Computed values

OsReTa2HfB2 (Amm2), (001) slab; r²SCAN; surface energy: 3.4 J/m²
RhBO3 (R-3c), temperature: 300; HSE; lattice thermal conductivity in its best direction at 300 K by the Boltzmann equation in HSE06: 74.43 W/(m K); mean lattice thermal conductivity with one isotope of each element at 300 K by the Boltzmann equation in HSE06: 71.56 W/(m K); share of the heat-carrying phonons' scattering that is by four-phonon collisions at 300 K by the Boltzmann equation in HSE06: 2.6 %; free path beyond which half of the heat is carried at 300 K by the Boltzmann equation in HSE06: 161.1 nm; lattice thermal conductivity along a at 300 K by the Boltzmann equation in HSE06: 74.43 W/(m K); lattice thermal conductivity along b at 300 K by the Boltzmann equation in HSE06: 74.43 W/(m K)
Zn3CdSe4 (I-42m); r2SCAN+rVV10; shear modulus: 25 GPa; Young's modulus: 66 GPa
Sn3MgCaO8 (P63mc); HSE; calculated band gap: 3.8 eV
ReF4 (I4/mmm); HSE; calculated band gap: 3.0 eV
GaSc4S3 (I4/mmm); r²SCAN; net moment: 0.0 μB per atom
Zn2Ni (Cmcm); PBEsol, quasi-harmonic to first order; mean linear thermal expansion at 300 K by PBEsol: 16.1 10⁻⁶/K; mean Grüneisen parameter at 300 K by PBEsol: 2.10; thermal pressure coefficient at 300 K by PBEsol: 6.84 MPa/K; thermal expansion along a at 300 K by PBEsol: 7.4 10⁻⁶/K; thermal expansion along b at 300 K by PBEsol: 20.3 10⁻⁶/K; thermal expansion along c at 300 K by PBEsol: 20.6 10⁻⁶/K
Pt3CaO6 (Cmmm); r²SCAN; density: 10.08 g/cm³; energy above competing phases: -37 meV/atom; cohesive energy: 4.86 eV/atom
HfRaO3 (Pm-3m), temperature: 300, mass of: Hf, mass: 118.7; Boltzmann equation in the hybrid HSE06, with Hf's mass set to 118.7; mean lattice thermal conductivity at 300 K by the Boltzmann equation in HSE06, with one element's mass changed: 11.20 W/(m K); lattice thermal conductivity in its best direction at 300 K by the Boltzmann equation in HSE06, with one element's mass changed: 11.20 W/(m K); lattice thermal conductivity in its worst direction at 300 K by the Boltzmann equation in HSE06, with one element's mass changed: 11.20 W/(m K); ratio of the best direction's lattice thermal conductivity to the worst's at 300 K by the Boltzmann equation in HSE06, with one element's mass changed: 1.00; mean lattice thermal conductivity with one isotope of each element at 300 K by the Boltzmann equation in HSE06, with one element's mass changed: 11.23 W/(m K); mean width of the phonons, as a share of their frequency, at 300 K by the Boltzmann equation in HSE06, with one element's mass changed: 1.70 %
CuCdPt2O6 (Cmmm); HSE; calculated band gap: 1.9 eV
Ga2HgTe2 (P-3m1); r2SCAN+rVV10; calculated band gap: 0.0 eV
Ta7Ca6N14 (P-1), (3-11) slab; r²SCAN; work function: 2.0 eV
stishovite (SiO2) (P42/mnm); HSE; lattice thermal conductivity in HSE06 at 300 K in the best direction: 125.69 W/(m K)
Tm3O4F (R-3m); r²SCAN (remark: 4f moments left out); net moment: 0.0 μB per atom
NOBF4 (P212121), (012) slab; r2SCAN+D3; surface energy: 0.2 J/m²
W2HgSmO8 (P-1); r2SCAN+rVV10; volume: 15 Å³ per atom
SiC (Pbam); HSE; calculated band gap: 3.3 eV [measured: SiC (3C): band gap 2.3 eV (indirect; same value listed for 0 K and room temperature)]
In3AsS3 (Cm); HSE06 with spin-orbit coupling where it matters, over all directions; mean electron mass: 0.16 electron masses
CuZn2AlS4 (I-4), temperature: 300; r²SCAN; lattice thermal conductivity along c at 300 K by the Boltzmann equation in r2SCAN: 12.27 W/(m K)
SrC2 (Cmce); HSE06+D3; frequency of the strongest Raman line in HSE06: 1946 cm⁻¹; scattering efficiency of the strongest Raman line above 50 cm⁻¹ in HSE06: 462.6 10⁻⁹ per cm and steradian; scattering efficiency of all the Raman lines above 50 cm⁻¹, longitudinal ones aside, in HSE06: 777.5 10⁻⁹ per cm and steradian; share of the strongest Raman line in the spectrum's area, in HSE06: 59 %; highest vibration at Γ, without the longitudinal shift, in HSE06: 1947 cm⁻¹ [measured: SrC2 (I4/mmm): highest zone-centre phonon 1850 cm⁻¹ (powder)]
AlCr2B2 MAB phase, (010) slab; r²SCAN; work function: 4.0 eV
ThLaAs2 (P4/mmm); r2SCAN+rVV10; density: 7.74 g/cm³; energy above competing phases: 12 meV/atom; cohesive energy: 5.89 eV/atom; states at Fermi level: 0.39 per eV per atom
KHg2NbMo2Te3Se3 (P31m); r2SCAN+rVV10; volume: 25 Å³ per atom
Zr2CoCuSn2 (P-4m2), temperature: 300; r²SCAN; lattice thermal conductivity along c at 300 K by the Boltzmann equation in r2SCAN: 11.12 W/(m K)
Ge2SeS (Pmc21); HSE; calculated band gap: 1.6 eV [measured: Ge2SeS (alloy, Pnma): band gap 1.28 eV (optical absorption)]
(C2H6)(CH4)(HCl)2(PCl2F) (P1); r2SCAN+rVV10; bulk modulus: 6 GPa
SnSO4 (Pnma); r²SCAN; calculated least direct gap: 4.73 eV; calculated band gap with spin-orbit coupling: 4.68 eV
GaO (Aea2); DD-r2SCANH with spin-orbit coupling; calculated band gap: 4.0 eV
Lu3GeS2 (C2/c), (10-1) slab; r²SCAN; surface energy: 0.8 J/m²
Al4Zn3BeSb4Te4 (Pm); r2SCAN+rVV10; net moment: 0.0 μB per atom
Al14Zn3Ta2Ge (I4/mmm); r²SCAN; shear modulus: 50 GPa; Young's modulus: 130 GPa
Be4Sr3BaSi4 (P-3m1), (01-14) slab; r²SCAN; work function: 3.1 eV